Computed values

Ba2Y2O5 in C2/m, (010) surface, 4.3 Å film by hybrid DFT (HSE06) → calculated smallest direct gap 3.688 eV
ordered GaAs<sub>0.6</sub>Sb<sub>0.4</sub> in No. 119, (100)-oriented surface, 6.2 Å film by MS-PBEl (remark: doubtful: the gap is so narrow that the bands may be crossed or inverted) → calculated smallest direct gap 0.396 eV [experiment: GaAs0.6Sb0.4 (alloy, F-43m): band gap = 0.95 eV (298 K, E0 transition; flash-evaporated films and bulk samples, optical measurement)]
CsAlH<sub>2</sub> in No. 63, (100)-oriented surface, 14.8 Å film by DFT (r2SCAN) → calculated smallest direct gap 0.452 eV
calcium chloride in No. 136 by hybrid DFT (HSE06) → calculated smallest direct gap 6.852 eV [experiment: CaCl2 (Pnnm): band gap = 10.5 eV (single crystal, XPS and quantum yield)]
TiP<sub>2</sub>O<sub>6</sub>F<sub>2</sub> in No. 164, isolated sheet, 1 layer by HISS → calculated smallest direct gap 4.997 eV, hole conductivity effective mass (directional harmonic mean) 1.176 m₀
CsBr<sub>2</sub> in No. 139, (110)-oriented surface, 6.9 Å film by hybrid DFT (HSE06) → calculated smallest direct gap 3.319 eV
ordered AgCl<sub>0.5</sub>Br<sub>0.5</sub> in No. 42, (010)-oriented surface, 17.7 Å film by LAK → calculated smallest direct gap 2.095 eV
Cs<sub>3</sub>TaO<sub>4</sub> in No. 121, (100)-oriented surface, 9.2 Å film by hybrid DFT (HSE06) → calculated smallest direct gap 3.547 eV
LaAt<sub>3</sub> in No. 63, isolated sheet, 1 layer by HSE06+D3(BJ) → calculated smallest direct gap 2.602 eV, hole conductivity effective mass (directional harmonic mean) 0.407 m₀
ordered HfS<sub>0.5</sub>Se<sub>1.5</sub> in No. 11 by TASK → calculated smallest direct gap 1.627 eV [experiment: HfS0.5Se1.5 (alloy, P-3m1): band gap = 1.35 eV (300 K, optical absorption edge)]
SnSi3 in Pmmn, (100) surface, 12.1 Å film, hydrogen-capped by MS-B86bl → calculated smallest direct gap 1.367 eV
SrMgSi in No. 62, (100)-oriented surface, 15.5 Å film by HSE12s → calculated smallest direct gap 0.208 eV
YScIn2N4 in P4mm, (110) surface, 4.7 Å film by HSE12s → calculated smallest direct gap 1.769 eV
Cs<sub>3</sub>H<sub>2</sub>F in No. 139 by WC → calculated smallest direct gap 2.584 eV
double perovskite strontium yttrium tantalate, (010)-oriented surface, 11.7 Å film by DFT-PBEsol → calculated smallest direct gap 3.537 eV [experiment: bulk Sr2YTaO6 (P21/c): band gap = 4.7 eV (powder, diffuse reflectance)]
ordered In<sub>0.2</sub>Ga<sub>0.8</sub>P<sub>0.4</sub>Sb<sub>0.6</sub> in No. 160, (11-20)-oriented surface, 6.3 Å film by DFT-PBEsol (remark: doubtful: the gap is so narrow that the bands may be crossed or inverted) → calculated smallest direct gap 0.337 eV
SrHOCl in P63mc, (11-20) surface, 8.2 Å film by r²SCAN+D4 → calculated smallest direct gap 4.962 eV
bismuth(III) selenide in No. 11, (100)-oriented surface, 7.2 Å film by hybrid DFT (HSE06) → calculated smallest direct gap 1.756 eV [experiment: bulk Bi2Se3 (tetradymite, R-3m): band gap = 0.27 eV (298 K)]
NbMnIrAl in F-43m by HISS (remark: doubtful) → calculated smallest direct gap 1.359 eV
Sr<sub>2</sub>CdPAs in No. 36 by hybrid DFT (HSE06) → calculated smallest direct gap 1.324 eV
titanium orthosilicate in No. 113, (001)-oriented surface, 5.7 Å film by DFT (LDA) → calculated smallest direct gap 2.624 eV
GaTaO4 in C2/m, (110) surface, 10.8 Å film by HSE12s → calculated smallest direct gap 5.682 eV
K<sub>2</sub>Pb<sub>2</sub>Ge<sub>2</sub>O<sub>7</sub> in No. 147, (10-10)-oriented surface, 15.0 Å film by r²SCAN+rVV10 → calculated smallest direct gap 2.887 eV
RbAgO<sub>2</sub> in No. 63, (100)-oriented surface, 11.6 Å film by HISS → calculated smallest direct gap 3.420 eV
Li2TlCl3, (010) film, about 8 Å thick (on the ordered crystal's own axes) by TASK → calculated smallest direct gap 5.159 eV
NaF<sub>3</sub> in No. 166 by DFT-PBEsol → calculated smallest direct gap 2.442 eV
rubidium permanganate in No. 62, (001)-oriented surface, 3.8 Å film by DFT (r2SCAN) → calculated smallest direct gap 2.450 eV
AsSe2 in C2/m, sheet, 3 layers by HSE06+D3 → calculated smallest direct gap 1.827 eV
Mg<sub>2</sub>CdN<sub>2</sub> in No. 139, (110)-oriented surface, 8.8 Å film by DFT-PBEsol → calculated smallest direct gap 0.530 eV
tin sesquisulfide in No. 11 by rVV10 → calculated smallest direct gap 0.257 eV
Bi<sub>2</sub>In<sub>3</sub>SbTe<sub>9</sub> in No. 8, isolated sheet, 1 layer by r²SCAN+D3(BJ) → calculated smallest direct gap 0.841 eV
Ba2CdZnO2S2 in P3m1 by hybrid DFT (HSE06) → calculated smallest direct gap 3.196 eV